Computed values

Formula	Symmetry	Case	Functional	Result	observed
tetragonal Sr6Ni2O9	I4/m	-	r²SCAN	theoretical density 5.04 g/cm³; energy above the convex hull of competing phases 72 meV atom⁻¹; atomization energy per atom 5.09 eV per atom	-
monoclinic ordered ZrSe2.5S0.5	Pm	-	r²SCAN+rVV10	magnetization M 0.0 Bohr magnetons per atom	-
cubic NaCrO2	Fd-3m	-	r²SCAN	theoretical density 4.46 g/cm³; energy above the convex hull of competing phases 33 meV atom⁻¹; atomization energy per atom 4.81 eV per atom	-
trigonal K2MnF6	P-3m1	-	HSE06	calculated E_gap 5.7 eV	-
L12 MnPt3	Pm-3m	double counting: fixed, kelvin: 600	PBEsol+DMFT at 600 K with a fixed double counting, paramagnetic	calculated paramagnetic-phase band gap from dynamical mean-field theory 0.0 eV; DMFT long-time local moment along one axis in the paramagnetic state, maximum over sites 4.0 Bohr magnetons; largest equal-time local moment ⟨m_z²⟩^(1/2) from dynamical mean-field theory (DMFT) 4.07 Bohr magnetons	-
Tl2MnO4	Fd-3m	-	r²SCAN+U	largest atomic magnetic moment 4.10 Bohr magnetons; spontaneous magnetization 0.00 T; magnitude of the spin polarisation of the Fermi-level density of states 0.0 %; ferromagnetic stabilization energy relative to the lowest competing magnetic order -22.2 meV per magnetic atom	-
CsPbAsO4	Pnma	compare: structure	PBEsol against the same structure	relative energy ΔE_PBEsol referenced to the lower-energy structure reported for the trial 14 meV atom⁻¹	-
LaMn3V4O12	C2/m	-	PBE+U	calculated E_gap 0.0 eV	-
rhombohedral CaLa2C	R-3m	-	PBE	theoretical density 4.40 g/cm³; energy above the convex hull of competing phases 20 meV atom⁻¹; atomization energy per atom 4.63 eV per atom; Fermi-level density of states 0.82 per eV per atom	-
cubic Yb3InF	Pm-3m	-	r²SCAN	magnetization M 0.0 Bohr magnetons per atom	-
hexagonal Nd3Co11B4	P6/mmm	-	r²SCAN	average volume per atom 12 Å^3/atom	volume = 12.37 Å³/atom (diffraction)
monoclinic Be2GaF7	P21	-	PBE	magnetization M 0.0 Bohr magnetons per atom	-
A-site-ordered perovskite LaCu3Fe4O12	-	-	r²SCAN	magnetization M 0.7 Bohr magnetons per atom	-
tetragonal TiCu4	I4/m	-	PBE	magnetization M 0.0 Bohr magnetons per atom	-
POIBr2	P-1	-	rev-vdW-DF2	calculated E_gap 2.4 eV	-
hexagonal Sc3CuAu2In3	P-62m	-	r²SCAN	theoretical density 8.82 g/cm³; energy above the convex hull of competing phases -36 meV atom⁻¹; atomization energy per atom 4.01 eV per atom; Fermi-level density of states 0.23 per eV per atom	-
K6BiH2Br	Pmn21	-	a fit to the RPA's screening (on r²SCAN's bands)	range-separation parameter 1.07 Å⁻¹	-
hexagonal MoN	P-6m2	ISPIN = 1	r²SCAN	B0 366 GPa	MoN (δ, hexagonal): bulk modulus = 345 GPa
tetragonal Fe2S3	P-4	-	r²SCAN	calculated smallest direct band-gap energy Eg,dir 0.22 eV	-
rhombohedral CsK2Au3Bi2	R-3m	-	HSE06 with spin-orbit coupling	SOC-included electronic gap at the HSE06 level 0.97 eV; E_inv (HSE06, negative for inverted bands) 0.97 eV	-
orthorhombic MnCuAs	Amm2	-	r²SCAN	calculated E_gap 0.0 eV	-
monoclinic Ba2LaTaO6	P21/c	-	r²SCAN	theoretical density 7.08 g/cm³; energy above the convex hull of competing phases -31 meV atom⁻¹; atomization energy per atom 6.68 eV per atom	-
BeCO3	Aem2	-	r²SCAN0	formation energy per atom -2.1 eV per atom	BeCO3 (phase not stated): formation enthalpy = -1024 kJ/mol
monoclinic Cr2P2O7	C2/m	-	PBEsol+U+V (U and V by linear response)	largest atomic magnetic moment from PBEsol+U+V 3.14 Bohr magnetons	-